Simulation summary

cubic dimagnesium silicate (space group #227), uniaxial [111] strain of -1.5%; DD-RSH-CAM; computed band-gap energy: 9.19 eV; vs experimental value: unstrained Mg2SiO4 (Pnma): optical gap 8.4 eV (optical absorption and reflectivity)
MgHg2ZnTe4 (space group P3m1), on the lattice of CdHg2ZnTe4; r²SCAN0; computed band-gap energy: 1.71 eV